First-principles data

| crystal | symmetry | theory | remark | result | observed |
|---|---|---|---|---|---|
| Au$_{6}$AlSe$_{2}$ | C2, No. 5 | r2SCAN | - | elastic shear modulus 24 GPa; tensile modulus 65 GPa | - |
| LaTaC$_{2}$(11$\bar{2}$3) | R$\bar{3}$m, No. 166 | r²SCAN+rVV10 | - | surface energy γ 1.17 J/m^2 | - |
| rubidium metavanadate | Pbcm, No. 57 | r2SCAN | - | crystal density 3.56 g cm⁻³; formation energy ΔE$_{cp}$ relative to the most competing phases -20 meV/atom; cohesive energy of the solid 5.33 eV/atom | - |
| zinc-blende beryllium sulphide | F$\bar{4}$3m, No. 216 | HSE06 | - | average volume per atom 14.3 Å3/atom | - |
| Mo$_{2}$Ru$_{5}$Zn$_{3}$(001) | Cmcm, No. 63 | r2SCAN | on (001), nearest to Ru | E$_{ads}$(dissociated CH$_{4}$, adjacent fragments, r2SCAN) 0.41 eV | - |
| Hf$_{3}$CoSi$_{3}$ | C2/m, No. 12 | r2SCAN | - | elastic shear modulus 106 GPa; tensile modulus 264 GPa | - |
| BeAl$_{2}$SnP$_{4}$ | I$\bar{4}$, No. 82 | HSE06 | - | computed direct gap E$_{g}$^dir 2.16 eV | - |
| ScAlHf$_{2}$N$_{2}$(10$\bar{1}$2) | P6$_{3}$/mmc, No. 194 | r2SCAN | - | surface energy γ 1.92 J/m^2 | - |
| YPtAu2 | Pmmn | r2SCAN | - | E$_{f}$ -0.84 eV/atom | - |
| BeGeP2 | I-42d | r²SCAN+rVV10 | - | crystal density 3.44 g cm⁻³; formation energy ΔE$_{cp}$ relative to the most competing phases -41 meV/atom; cohesive energy of the solid 4.10 eV/atom | - |
| MoCoSi | P-62m | r2SCAN | - | elastic shear modulus 122 GPa; tensile modulus 315 GPa | - |
| NaScZr$_{2}$N$_{4}$ | R$\bar{3}$m, No. 166 | HSE06 | - | computed direct gap E$_{g}$^dir 3.14 eV; computed band gap in the presence of spin-orbit coupling 2.31 eV | - |
| HfTiIr2Pt4 | I4/mmm | r2SCAN | - | E$_{f}$ -0.93 eV/atom | - |
| ZrW$_{3}$N$_{6}$ | P6$_{3}$/mcm, No. 193 | r2SCAN | - | E$_{f}$ -0.82 eV/atom | - |
| chalcopyrite magnesium silicon arsenide | - | r²SCANh | - | computed E$_{gap}$ 1.95 eV | band gap = 1.83 eV |
| Zr$_{4}$NbN$_{5}$ | I4/mmm, No. 139 | r2SCAN | - | crystal density 7.43 g cm⁻³; formation energy ΔE$_{cp}$ relative to the most competing phases 59 meV/atom; cohesive energy of the solid 7.08 eV/atom; density of states at the Fermi energy 0.32 per eV per atom | - |
| Pd5Hg2Sb | P4/mmm | r2SCAN | - | elastic shear modulus 31 GPa; tensile modulus 87 GPa | - |
| LiZnGaSi$_{3}$S$_{3}$ | C2/m, No. 12 | HSE06 | - | computed E$_{gap}$ 1.36 eV | - |
| Ge$_{6}$Si$_{6}$PS$_{26}$ | P1, No. 1 | r²SCANh | - | average volume per atom 23.2 Å3/atom | - |
| LaTiS3 | Pnma | r2SCAN | - | total magnetic moment per atom 0.00 μB/atom | - |
| Ac2Ti3O9 | I4/mcm | r2SCAN | - | bulk modulus K 182 GPa | - |
| YInN$_{2}$ | P3m1, No. 156 | HSE06 | - | computed direct gap E$_{g}$^dir 1.92 eV; computed band gap in the presence of spin-orbit coupling 1.90 eV | - |
| SrAgVO$_{4}$ | P2$_{1}$/c, No. 14 | r2SCAN | - | average volume per atom 14.3 Å3/atom | - |
| BaAl$_{4}$(112) | I4/mmm, No. 139 | r2SCAN | - | WF 3.55 eV | - |